DFT results

1. Mg3MoN3 [No. 63], germanium atom occupying a nitrogen lattice site (site 2 of 2), 1 out of 12: DFT (r2SCAN) (remark: doubtful: the cells may differ in a second way, such as a distortion that only some of them made, so their differences needn't come from the stated change) lattice parameter along the a axis 8.065 Å, lattice constant b 10.06 Å, length of lattice vector c 4.569 Å, doped-site bond distance d_avg, averaged over the 6 nearest neighbours 2.545 Å, ΔV_atom/V_atom 14.52 %
2. Rb4Zn2PbSn [No. 38]: DFT (r2SCAN) lattice parameter along the a axis 6.746 Å, lattice constant b 11.45 Å, length of lattice vector c 8.302 Å
3. Ti2As [No. 62]: DFT (r2SCAN) lattice parameter along the a axis 6.622 Å, lattice constant b 3.520 Å, length of lattice vector c 8.201 Å, volumetric mass density 5.929 g/cm³, average nearest-neighbour interatomic distance 2.569 Å, minimum interatomic distance 2.534 Å
4. Pd13B2 [P-1], Pt substituting for Pd (site 6 of 7), 1 in 26: DFT (r2SCAN) lattice parameter along the a axis 4.900 Å, lattice constant b 6.312 Å, length of lattice vector c 7.583 Å, mean separation between the doped site and its nearest neighbour (NN) 2.018 Å, ΔV_atom/V_atom 0.091 %
5. Te4O9 [No. 148], cadmium atom occupying a tellurium lattice site (6-fold site), 1 out of 8: r²SCAN+D3(BJ) lattice parameter along the a axis 9.479 Å, length of lattice vector c 13.92 Å, doped-site bond distance d_avg, averaged over the 6 nearest neighbours 2.245 Å, ΔV_atom/V_atom -0.487 %
6. CsCl-type RuSi [Pm-3m], Ag substituting for Si, 1 in 16: DFT (r2SCAN) lattice parameter along the a axis 2.926 Å, doped-site bond distance d_avg, averaged over the 8 nearest neighbours 2.644 Å, ΔV_atom/V_atom 1.318 %
7. Sb2Se2Te [No. 160]: r²SCAN+rVV10 lattice parameter along the a axis 4.119 Å, length of lattice vector c 29.59 Å; vs experimental value: a = 4.112, c = 29.495 Å (diffraction)
8. FeNiB [Pnma], Ga substituting for B, 25% Ga: DFT (PBEsol) lattice parameter along the a axis 5.637 Å, lattice constant b 3.093 Å, length of lattice vector c 6.634 Å, doped-site bond distance d_avg, averaged over the 9 nearest neighbours 2.395 Å, ΔV_atom/V_atom 9.750 %
9. Pt4SSe5Te2 [No. 156]: r²SCAN+D3(BJ) lattice parameter along the a axis 3.799 Å, length of lattice vector c 20.41 Å
10. WRh3 [P63/mmc]: DFT (r2SCAN) lattice parameter along the a axis 5.465 Å, length of lattice vector c 4.342 Å, volumetric mass density 14.57 g/cm³, average nearest-neighbour interatomic distance 2.682 Å, minimum interatomic distance 2.682 Å; vs experimental value: a = 5.453, c = 4.35 Å (ε', D019 Ni3Sn-type)
11. ZrTi2N3 [No. 164], hafnium atom occupying a zirconium lattice site, 1 out of 8: DFT (r2SCAN) lattice parameter along the a axis 3.082 Å, length of lattice vector c 15.06 Å, doped-site bond distance d_avg, averaged over the 6 nearest neighbours 2.222 Å, ΔV_atom/V_atom -0.129 %
12. Sr2AgAuO4 [C2/m], Ca substituting for Sr, 1 in 6: DFT (r2SCAN) lattice parameter along the a axis 7.199 Å, lattice constant b 9.486 Å, length of lattice vector c 3.585 Å, doped-site bond distance d_avg, averaged over the 6 nearest neighbours 2.441 Å, ΔV_atom/V_atom -2.059 %
13. Zr2Co12P7 [No. 174], niobium atom occupying a zirconium lattice site (18-fold site), 1 out of 4: DFT (r2SCAN) lattice parameter along the a axis 8.826 Å, length of lattice vector c 3.536 Å, doped-site bond distance d_avg, averaged over the 18 nearest neighbours 2.896 Å, ΔV_atom/V_atom -0.534 %
14. Sn2Si9C [No. 156], cobalt atom occupying a silicon lattice site (site 6 of 9), 1 out of 27: DFT (r2SCAN) lattice parameter along the a axis 3.830 Å, length of lattice vector c 19.15 Å, doped-site bond distance d_avg, averaged over the 4 nearest neighbours 2.200 Å, ΔV_atom/V_atom -1.053 %
15. GaAlAs2 [No. 156], silicon atom occupying an aluminum lattice site (site 3 of 3), 1 out of 9: DFT (r2SCAN) lattice parameter along the a axis 4.007 Å, length of lattice vector c 19.70 Å, doped-site bond distance d_avg, averaged over the 4 nearest neighbours 2.422 Å, ΔV_atom/V_atom 0.043 %
16. Zr2Sn3Se10 [C2/m]: HSE06+D3 lattice parameter along the a axis 23.38 Å, lattice constant b 3.793 Å, length of lattice vector c 9.240 Å, volumetric mass density 5.540 g/cm³, average nearest-neighbour interatomic distance 2.669 Å, β angle of the conventional unit cell 103.6 degrees
17. fcc Ag, substitutional gadolinium dopant, 1 out of 27: DFT (PBEsol) lattice parameter along the a axis 4.086 Å, doped-site bond distance d_avg, averaged over the 12 nearest neighbours 2.937 Å, ΔV_atom/V_atom 2.503 %
18. fergusonite LuTaO4 [No. 15], silver atom occupying a lutetium lattice site, 12.5% Ag-doped: hybrid DFT (HSE06) lattice parameter along the a axis 6.857 Å, lattice constant b 10.94 Å, length of lattice vector c 5.012 Å, doped-site bond distance d_avg, averaged over the 8 nearest neighbours 2.430 Å, ΔV_atom/V_atom 0.434 %
19. Y4AsSe3 [No. 139], lanthanum atom occupying an yttrium lattice site (next to 2 As and 4 Se), 1 out of 16: DFT (r2SCAN) lattice parameter along the a axis 5.793 Å, length of lattice vector c 11.63 Å, doped-site bond distance d_avg, averaged over the 6 nearest neighbours 2.974 Å, ΔV_atom/V_atom 1.254 %
20. Mg2Cd2ZnTe5 [No. 8]: DFT (r2SCAN) lattice parameter along the a axis 7.876 Å, lattice constant b 4.547 Å, length of lattice vector c 18.78 Å
21. W3GeSi5 [No. 42]: DFT (r2SCAN) lattice parameter along the a axis 4.570 Å, lattice constant b 13.71 Å, length of lattice vector c 7.863 Å
22. InGaSeTe [R3m]: r²SCAN+D3(BJ) lattice parameter along the a axis 4.043 Å, length of lattice vector c 50.74 Å
23. La2RuN3 [No. 71], sulfur atom occupying a nitrogen lattice site (next to 2 Ru), 1 out of 15: DFT (r2SCAN) lattice parameter along the a axis 3.725 Å, lattice constant b 3.909 Å, length of lattice vector c 13.21 Å, doped-site bond distance d_avg, averaged over the 2 nearest neighbours 2.284 Å, ΔV_atom/V_atom 4.026 %
24. MoSi2, (101) slab, with a thickness of about 12 Å: DFT (PBEsol) lattice parameter along the a axis 3.190 Å, lattice constant b 8.447 Å, average nearest-neighbour interatomic distance 2.546 Å, thickness between the outermost atoms 10.52 Å
25. UPdIn [P-62m], Ni substituting for Pd (next to 6 In and 3 U), 11.1% Ni: DFT (PBEsol) lattice parameter along the a axis 7.152 Å, length of lattice vector c 4.193 Å, doped-site bond distance d_avg, averaged over the 9 nearest neighbours 2.787 Å, ΔV_atom/V_atom -1.023 %
26. CdSiP2 [I-42d], V substituting for Cd, 1 in 10: DFT (r2SCAN) lattice parameter along the a axis 5.686 Å, length of lattice vector c 10.43 Å, doped-site bond distance d_avg, averaged over the 4 nearest neighbours 2.447 Å, ΔV_atom/V_atom -0.753 %
27. Ta2PdSe6 [No. 12], arsenic atom occupying a selenium lattice site (site 3 of 3), 1 out of 30: r²SCAN+D3(BJ) lattice parameter along the a axis 12.52 Å, lattice constant b 3.379 Å, length of lattice vector c 10.50 Å, doped-site bond distance d_avg, averaged over the 3 nearest neighbours 2.628 Å, ΔV_atom/V_atom -0.107 %
28. Ga2NP [No. 115]: DFT (r2SCAN) lattice parameter along the a axis 3.555 Å, length of lattice vector c 9.733 Å
29. Co2PtNi2, (10-11) slab, with a thickness of about 9 Å, orientation given in the ordered crystal's own axes: DFT (PBEsol) lattice parameter along the a axis 2.566 Å, lattice constant b 20.49 Å, average nearest-neighbour interatomic distance 2.403 Å, thickness between the outermost atoms 7.858 Å
30. BTeS [No. 2]: HSE06+D3 lattice parameter along the a axis 4.659 Å, lattice constant b 6.383 Å, length of lattice vector c 6.593 Å, volumetric mass density 3.392 g/cm³, average nearest-neighbour interatomic distance 1.921 Å, average distance from Te to the nearest atom 2.134 Å
31. LaPd2Al4Si [P4/nmm], Li substituting for Pd (5-fold site), 1 in 8: DFT (r2SCAN) lattice parameter along the a axis 5.990 Å, length of lattice vector c 8.274 Å, doped-site bond distance d_avg, averaged over the 5 nearest neighbours 2.613 Å, ΔV_atom/V_atom 0.280 %
32. TiNb3C3 [No. 160]: DFT (r2SCAN) lattice parameter along the a axis 3.115 Å, length of lattice vector c 30.68 Å, volumetric mass density 7.004 g/cm³, average nearest-neighbour interatomic distance 2.175 Å, minimum interatomic distance 2.090 Å